First-principles data

Within SCAN, the neutral Si_P defect (site 1 of 3) in a sheet of silicon monophosphide (supercell size: 36 atoms) is found to have a net μ_spin per cell of 1 Bohr magnetons and a highest spin moment of any atom of 0.252 Bohr magnetons. Within PBE, the AsNbSi(100) surface (space group P4/nmm) (8.8 Å thick film) is found to have a mean NN distance of 2.585 angstrom, a height difference between the highest and lowest nuclei in the film of 7.008 angstrom and a minimum atomic pair distance r_min of 2.453 angstrom. ordered In0.25Ga0.75As0.5Sb0.5 (space group Fmm2) was studied in PET-MAD-S 1.6 (machine-learned potential), where its atomic volume equals 27.1 Å³ per atom. An ultrathin sheet of Br2Cr2OS was studied in HSE06 (remark: doubtful), where its ionization potential (IP) equals 7.14 eV. A neutral W vacancy in a sheet of WSe2 (36-atom cell) was studied in PBEsol, where its electron work function equals 4.85 eV. In3Al2As2Sb3 (space group Imm2) was studied in PET-OMat-S (machine-learned potential), where its isotropic shear modulus μ (Hill approximation) equals 24.15 GPa, its Young's modulus (Voigt–Reuss–Hill average) equals 61.68 GPa, its ν_H equals 0.277, its empirically predicted hardness H_V equals 3.647 GPa, its longitudinal wave velocity of the polycrystalline aggregate equals 4.004 km/s and its aggregate shear-wave velocity V_S equals 2.224 km/s. An ultrathin sheet of Hf3S3SeTe2 was studied in revTPSS (remark: doubtful: it includes the strain energy of another functional's geometry), where its mixing energy relative to isostructural HfSTe and HfSSe sheets equals 4.269 meV per atom. Within PBEsol, a neutral Sb vacancy in rhombohedral Sb (space group R-3m) (under -2% of biaxial strain in the (0001) plane, 32-atom cell) is found to have a mean outward relaxation of the nearest neighbours around the defect of -0.128 angstrom and a largest displacement magnitude among host-lattice atoms of 0.368 angstrom. Within WC, the HfS4Sn(110) surface (space group I41/a) (6.6 Å thick film) is found to have a CBM depth below vacuum of 5.35 eV. Within PBEsol, the Ruddlesden-Popper barium orthoplumbate(001) surface (19.9 Å thick film) is found to have a mean NN distance of 2.298 angstrom, a height difference between the highest and lowest nuclei in the film of 17.55 angstrom and a minimum atomic pair distance r_min of 2.129 angstrom. Within PBEsol, the neutral Ni_Ti defect in NiTi2 (space group Fm-3m) (supercell size: 24 atoms) is found to have an electronic density of states near the Fermi level (within about 0.4 eV) of 1.420 states/eV per atom. The (010) surface of PtNiSi2 (space group Pmc21) (5.9 Å film) was studied in r2SCAN+rVV10+SOC (remark: doubtful: it includes the strain energy of another functional's geometry), where its specific surface energy equals 2.45 J/m^2. Within PBEsol, the zinc-blende gallium mononitride(110) surface (space group F-43m) (6.4 Å thick film) is found to have a specific surface energy of 1.92 J/m^2. Within SevenNet-0 (machine-learned potential), the Cd_In defect in ordered In0.5Ga0.5P0.5Sb0.5 (space group P3m1) (1-in-9 replacement) is found to have a substitution energy E_sub of 0.02 eV. Measurements on ZrO2 (Pca21) find a volume of 11.28 Å³/atom (diffraction). polar orthorhombic zirconium oxide was studied in MACE-MPA-0 (machine-learned potential), where its atomic volume equals 11.8 Å³ per atom. Within PBEsol+D3(BJ), a slab cut parallel to the (100) plane of Ba2O6PbSn (thickness t ≈ 9 Å) is found to have a CBM depth below vacuum of 5.46 eV.